Calculated properties

stannite Cu2HgSnSe4 in I-42m, no. 121, Ru_Cu, substituted fraction x = 1/8; r2SCAN; calculated gap between filled and empty levels 0.000 eV
Si5C7 in Pmm2, no. 25, P_Si (site 4 of 5), substituted fraction x = 1/20; r2SCAN; lattice constant a 2.924 Å; lattice constant b 2.991 Å; lattice constant c 13.36 Å; mean distance from the doped site to its 4 nearest neighbours 1.797 Å; change in volume per atom -0.644 %
GaS (gallium(II) sulfide) in R-3m, no. 166, Ge_Ga, substituted fraction x = 1/14; r2SCAN+rVV10; net spin moment of the cell 1 μB; largest spin moment on one atom 0.168 μB
Ni3Fe in P4/mmm, no. 123; EAM (force field); volume 11 Å³/atom [experiment: Ni3Fe (Pm-3m): volume = 11.14 Å³/atom (diffraction)]
MgAg2Cu in I-4m2, no. 119; PBEsol; lowest optical phonon at the zone centre (negative if imaginary) 115.3 cm⁻¹
CdZn3S3Se in Amm2, no. 38, neutral Li_i, 32-atom host supercell, chemical potentials taken from the elemental phases; PET-MAD-S 1.6 (machine-learned potential); formation energy -0.6 eV
Y8Sb3PTe4 in R-3m, no. 166, Pb_Sb, substituted fraction x = 1/6; SevenNet-0 (machine-learned potential); substitution energy 1.2 eV
ScInLa2Se6 in Pm; HSE06; formation energy -1.7 eV/atom
AgIn5, (010)-cut slab, ~13 Å thick; optB88-vdW; work function 4.3 eV
PtTe5 (100) in P2/m, no. 10, t_film = 10.2 Å; HISS (remark: doubtful: it includes the strain energy of another functional's geometry); surface energy 0.3 J/m2
Zn2Hg3SeTe4 in C2; WC (remark: doubtful: it includes the strain energy of another functional's geometry); formation energy -0.3 eV/atom
Pd2Si (palladium silicide) in P31m, no. 157; MS0; density of states within about 0.4 eV of the Fermi level 0.213 states/eV per atom
Sn2Te5 in C2/m, (100) surface, 5.8 Å film; HSE06; ionization potential 5.0 eV
BaSn2Te3 in Pmc2_1, no. 26; PBEsol; electron effective mass 0.23 m_e
rock salt tin monotelluride in Fm-3m, no. 225, Rh_Sn, substituted fraction x = 1/16; LMBJ; largest spin moment on one atom 0.586 μB
Hf2Ni2Au (100) in P4/mbm, no. 127, t_film = 3.5 Å; PBEsol+DMFT; largest lasting moment of a d shell in the paramagnet 0.055 μB; largest instantaneous moment of a d shell 1.044 μB; mass enhancement of the quasiparticles 1.110